Computed values

Measurements on GeS0.5Se0.5 (alloy, Pnma) find a smallest direct gap of 1.38 eV (polarised absorption and photoreflectance). At the GW (G0W0@PBE) level, ordered GeS₀.₅Se₀.₅ (space group Pmn2₁) shows a theoretical direct band gap of 1.426 eV.
According to B3LYP, Sr2HfZrO6 (space group P4/m) (on the lattice of Sr2HfTiO6) has a theoretical direct band gap of 5.635 eV.
At the HSE06@PBE level, HfGe4SiN8 (space group R3m) (+1.6% biaxial strain in the (10-10) plane, other dimensions held) shows a theoretical direct band gap of 2.731 eV.
At the hybrid DFT (HSE06) level, MoSSe (space group P6̄m2) (biaxial ε∥ = -1.5%, (0001) plane) shows a theoretical direct band gap of 1.625 eV.
According to hybrid DFT (HSE06), ordered KLi₄Ta₀.₅Nb₀.₅O₅ (space group P1) (biaxial ε∥ = +1.6%, (010) plane) has a theoretical direct band gap of 5.713 eV.
Experiment gives NaNbO3 (Pbcm) a smallest direct gap of 4.45 eV (295 K, spectroscopic ellipsometry). At the MS2 level, T1-phase NaNbO3 (space group Cmcm) shows a theoretical direct band gap of 2.028 eV.
At the HSE03 level, a sheet of PtSe2 shows a theoretical direct band gap of 2.083 eV.
At the HSE06@PBE level, GeSiN₂O (space group Cm) (ε_biax = -2.25% in the (001) plane, all other strains zero) shows a theoretical direct band gap of 5.288 eV.
At the r²SCAN+rVV10 level, InGa₅N₆ (space group P3m1) (ε_biax = +1% in the (0001) plane, all other strains zero) shows a theoretical direct band gap of 1.144 eV.
When unstrained V2O5 (Pmmn) is measured, the smallest direct gap is 2.3 eV (powder, diffuse reflectance). According to PBE0, alpha-vanadium pentoxide (space group Pmmn) (biaxial ε∥ = +0.5%, (100) plane) has a theoretical direct band gap of 4.436 eV.
According to GLLB-SC, ScInO₃ (space group P6₃/mmc) (biaxial ε∥ = +1.5%, (0001) plane) has a theoretical direct band gap of 4.535 eV.
At the HSE03 level, Li4YNbN4 (space group P2/m) shows a theoretical direct band gap of 1.722 eV.